DFT results

With SevenNet-l3i5 (machine-learned potential), we obtain for Na2CaMnP2O8 (P-3m1) a volume of 12 Å³ per atom.
With r²SCAN, we obtain for NiPtAu2Ag4 (Pm) (ε_biax = -3% in the (001) plane) a volume of 16 Å³ per atom.
Calculations on AuAlS2 (R3m) with LDA yield a volume of 18 Å³ per atom.
Calculations on Sr2Au3Ag4 (Fmmm) with HSE06 yield a volume of 22 Å³ per atom.
As measured, RbYS2 (R-3m) has a volume of 26.95 Å³/atom (302 K, diffraction). With r²SCAN, we obtain for RbYS2 (R-3m) a volume of 27 Å³ per atom.
In the lab, Sb2O3 (Fd-3m) at ambient pressure shows a volume of 17.34 Å³/atom (diffraction). Calculations on Sb2O3 (P63mc) (at 12 GPa) with HSE06 yield a volume of 12 Å³ per atom.
With PBEsol, we obtain for ordered SnPbSe0.5Te1.5 (Cmmm) (at 3 GPa) a volume of 29 Å³ per atom.
With r²SCAN, we obtain for Cd3SeTe2 (C222) a volume of 29 Å³ per atom.
With r²SCAN, we obtain for LiS8 (Cm) a volume of 22 Å³ per atom.
With HSE06, we obtain for PbRuO3 (Pnma) (at 4 GPa) (remark: doubtful: the cell isn't fully relaxed) a volume of 12 Å³ per atom.
Calculations on RhGe4 (P3121) with r²SCAN yield a volume of 17 Å³ per atom.
Calculations on MgHgZn2S3Se (Cm) with r²SCAN yield a volume of 23 Å³ per atom.
Calculations on Ag3BiSe4 (I-42m) with PBEsol yield a volume of 27 Å³ per atom.
Calculations on Kr (Im-3m) with PBEsol+D3(BJ)-ATM yield a volume of 47 Å³ per atom.
With PBEsol, we obtain for KLi2IrH6 (P-3m1) a volume of 13 Å³ per atom.
With PBEsol, we obtain for Sc2GeTe (P3m1) (P3m1 order with 25% unlike pairs) a volume of 23 Å³ per atom.